| formula | space group | system | method | remark | result | expt. |
|---|---|---|---|---|---|---|
| S4 V1 Y1 | P-1, #2 | under 3 GPa pressure | r2SCAN+D3(BJ) | - | atomic volume 22.0 Å^3/atom | - |
| Cs3 F2 H4 Na3 | Amm2, #38 | - | HISS | - | calculated bandgap energy 3.18 eV | - |
| Ca1 Cd2 Cs2 S4 | C2/m, #12 | - | GGA-PBEsol | - | static dielectric constant κ 11.6 | - |
| Pt3 Se10 Sn1 Zr1 | P3m1, #156 | - | LDA | - | near-Fermi-level density of states (DOS, window half-width ≈ 0.4 eV) 0.217 states/eV per atom | - |
| Ba1 In1 Pd1 Zn2 | Imm2, #44 | under 2 GPa pressure | HSE12s | - | calculated bandgap energy 0.00 eV | - |
| As1 Au1 Si1 | R3m, #160 | - | HSE | - | calculated bandgap energy 1.37 eV | - |
| Mn3 Mo1 Ru2 | P4/mmm, #123 | - | TM | doubtful | magnetic moment 1.24 μB/atom | - |
| Cs1 Rb1 Te1 | P4/nmm, #129 | - | PET-MAD-S 1.6 (machine-learned potential) | - | modulus of rigidity (Hill average) 6.23 GPa; aggregate Young's modulus Y (VRH) 15.85 GPa; elastic stiffness constant C11 19.58 GPa; elastic stiffness constant C12 8.07 GPa; elastic stiffness constant C13 6.93 GPa; elastic stiffness constant C33 21.50 GPa | - |
| N4S5 | P21 | - | rVV10 | doubtful | electron band mass 1.46 mₑ | - |
| La1 Mg2 Sr1 | P4/mmm, #123 | - | LDA | - | near-Fermi-level density of states (DOS, window half-width ≈ 0.2 eV) 0.901 states/eV per atom | - |
| Al1 Fe1 Mn1 W1 | F-43m, #216 | (001) biaxial strain, ε = -1% | HSE | - | E_strain 4.397 meV per atom; mean in-plane stress (negative in compression) -5.868 GPa | - |
| GeC | P-6m2 | - | GFN1-xTB (tight binding) | - | near-Fermi-level density of states (DOS, window half-width ≈ 0.2 eV) 0.510 states/eV per atom; average band velocity magnitude at EF 6.751 10⁵ m/s; energy difference ΔE with respect to the R3m phase 1259 meV per atom | - |
| Br5 Cs2 Mo1 O1 | I4mm, #107 | - | HSE | - | calculated bandgap energy 2.49 eV | - |
| Zr6NiGa2 | P-62m | at 2 GPa | r²SCAN | without LO-TO splitting | top zone-centre optical mode 225 cm^-1 | - |
| Br2 O2 Pb2 Sr1 | C2/m, #12 | - | r²SCAN | doubtful | harmonic average of the effective mass of holes over crystal directions 3.054 mₑ | - |
| Cd1 Nb1 Ni2 | P4/mmm, #123 | - | r²SCAN | - | density 9.297 g/cm^3; mean distance to the closest neighbouring atom 2.672 angstrom; a-axis lattice constant 2.834 angstrom; c lattice constant 7.177 angstrom; mean Ni-site bond distance (CN = 12) 2.738 angstrom | - |
| Ti6Al3CN2 | C2/m | - | r2SCAN+D3(BJ) | - | atomic volume 13.2 Å^3/atom | - |
| As1 K1 O1 Sr2 | P4/mmm, #123 | - | r²SCAN | - | lowest zone-center optical phonon frequency (negative if imaginary) 24.16 cm^-1 | - |
| Cd1 O6 V2 | Amm2, #38 | - | GGA-PBEsol | - | bulk modulus B0 60 GPa | - |
| cubic Ti2C | - | - | HSE | - | calculated bandgap energy 0.00 eV | - |
| Hf1 Se1 Te1 | C2/m, #12 | under 2 GPa pressure | r2SCAN+D3(BJ) | - | atomic volume 26.6 Å^3/atom | - |
| zinc blende CdTe | F-43m, #216 | [110] axis strained uniaxially by +1.6% | MS2 | - | atomic volume 34.7 Å^3/atom | unstrained CdTe (F-43m): volume 34.01 Å³/atom (diffraction) |
| β-PbF2 | - | - | HSE | - | maximum zone-centre phonon frequency ω_max of the modelled cell 328.6 cm^-1 | - |
| Ga1 Ni1 Ru2 | P4/mmm, #123 | - | r²SCAN | - | elastic stiffness constant C13 212.9 GPa; elastic stiffness constant C33 328.2 GPa; elastic stiffness constant C44 173.0 GPa; ν (Hill average) 0.299; vL (polycrystal) 6.153 km s⁻¹; shear sound speed (polycrystalline) 3.293 km s⁻¹ | - |
| Pb3 S4 Sn1 | P4/mmm, #123 | - | PET-OMat-S (machine-learned potential) | without LO-TO splitting | top zone-centre optical mode 217 cm^-1 | - |
| Ge1 Hf1 Pd1 | P63mc, #186 | - | PET-MAD-S 1.6 (machine-learned potential) | - | lowest zone-center optical phonon frequency (negative if imaginary) 97.18 cm^-1 | - |
| AlInWO6 | P312 | +2% biaxial strain in the (10-10) plane, other dimensions held | GGA-PBEsol | - | static dielectric constant κ 39.2 | - |
| wolframite-type MgWO4 | P2/c | +0.8% biaxial strain in the (001) plane | GGA-PBEsol | - | E_strain 1.068 meV per atom; mean in-plane stress (negative in compression) 1.921 GPa | - |
| Cu2Ge | P-62m | - | GGA-PBEsol | - | atomic volume 12.9 Å^3/atom | - |
| Ga | Cmcm, #63 | - | HSE | - | near-Fermi-level density of states (DOS, window half-width ≈ 0.2 eV) 0.322 states/eV per atom; average band velocity magnitude at EF 14.96 10⁵ m/s | - |
| Ag3 La2 Pt4 Zn1 | C222, #21 | - | HSE | - | atomic volume 20.6 Å^3/atom | - |
| Li1 Mg2 Ni1 | P4/mmm, #123 | - | WC | - | near-Fermi-level density of states (DOS, window half-width ≈ 0.2 eV) 0.584 states/eV per atom | - |